First-principles data

## In$_3$GaSbP$_3$ [R3m], ε$_{biax}$ = -0.5% in the (0001) plane
r2SCAN results
mean atomic volume: 26.2 Å3/atom

## wurtzite CdS [P6$_3$mc], ε$_{biax}$ = -0.8% in the (0001) plane
PBE results
remark: doubtful
orientationally averaged electronic relative permittivity ε$_r$,∞: 6.105
orientationally averaged refractive index in the long-wavelength limit: 2.471
experiment: unstrained CdS (P63mc): electronic permittivity = 5.23; unstrained CdS (wurtzite, P63mc): refractive index = 2.529

## Sn2S3Se [Imm2], +1.2% uniaxial strain along [100]
PBEsol results
average electron effective mass: 0.37 m₀

## Sc3Y2Al3N8 [Cm]
GLLB-SC results
directional harmonic mean hole mass ⟨1/m$_h$*⟩⁻¹: 0.851 m₀

## KCuBrI [R3m], 1.5 GPa
GLLB-SC results
average electron effective mass: 0.27 m₀

## GeBiGaSe$_4$ [I$\bar{4}$m2], 4 GPa
r2SCAN results
mean atomic volume: 23.3 Å3/atom

## GaTe, 2D sheet
PBE results
formation energy: -0.37 eV per atom

## 2H-WSe$_2$, ε$_{biax}$ = -3% in the (0001) plane
HSE03 results
calculated minimum direct energy gap: 2.025 eV
experiment: unstrained WSe2 (2H, P63/mmc): smallest direct gap = 1.78 eV (single crystal, 117 K, A exciton series limit, n = 2 to 5, thickness above 200 nm, exciton absorption series)

## AlVTe4 [P-6m2]
PBE+D3(BJ) results
density of electronic states g(E) within roughly 0.2 eV on either side of the Fermi level: 0.574 states/eV per atom
DOS spin polarization near E$_F$: -30.60 %
max. atomic spin moment m$_s$: 0.922 μB

## rutile TiO$_2$, ε$_{biax}$ = -1.5% in the (001) plane
MACE-MPA-0+D3(BJ) (machine-learned potential) results
mean atomic volume: 10.3 Å3/atom
experiment: unstrained TiO2 (P42/mnm): volume = 10.39 Å³/atom (diffraction)

## KNbSe$_2$ [P6$_3$/mmc], ε$_{biax}$ = -2% in the (0001) plane
PET-OMAD-S (machine-learned potential) results
remark: without LO-TO splitting
ω$_{max}$(Γ): 308 cm⁻¹

## TlSe-type TlInTe$_2$ [I4/mcm], ε$_{biax}$ = +2% in the (110) plane
LDA results
calculated E$_g$: 0.00 eV
experiment: unstrained TlInTe2 (I4/mcm): band gap = 0.86 eV (indirect)

## HfSnGeSiO8 [P2]
HSE06 results
calculated minimum direct energy gap: 4.194 eV

## NiCoCu2In2 [P-6m2]
PET-OMat-S (machine-learned potential) results
K$_0$: 118 GPa

## NiSb [Fm$\bar{3}$m]
LDA results
formation energy: -0.04 eV per atom
experiment: NiSb (P63/mmc): formation enthalpy = -20 kcal/mol (298 K)

## CdPb3Te4 [Pm-3m], +1.6% biaxial strain in the (001) plane
PBEsol results
mean atomic volume: 32.8 Å3/atom

## NiSi [Pmmn]
PBEsol results
longest Si–neighbour distance in the first coordination sphere: 2.369 Å

## Pb$_2$MnNiO$_5$ [Ima2]
PBE+U results
magnetic moment: 0.56 μB per atom

## BeZnSeTe [P3m1], ε$_{biax}$ = +0.75% in the (0001) plane
PET-OMat-S (machine-learned potential) results
strain-induced change in total energy: 1.000 meV atom⁻¹
mean in-plane normal stress in the tension-positive convention: 0.912 GPa

## HfSnI$_8$ [P2]
PET-MAD-S 1.6+D3(BJ) (machine-learned potential) results
remark: without LO-TO splitting
ω$_{max}$(Γ): 192 cm⁻¹

## Mg$_2$Cd$_2$S$_3$Se [Cmmm]
HSE03 results
calculated minimum direct energy gap: 0.805 eV

## HfMoSi [F-43m]
PBE results
ρ: 8.623 g/cm^3
avg. NN distance r$_{NN}$: 2.665 Å
unit cell dimension a: 6.154 Å
⟨d⟩ from the Mo site to its 8 NNs: 2.665 Å

## Li$_3$Fe$_4$CdO$_8$ [C2/m]
PBE+U results
magnetic moment: 0.56 μB per atom

## MnAl4O7 [C2/c]
r2SCAN results
max. atomic spin moment m$_s$: 4.560 μB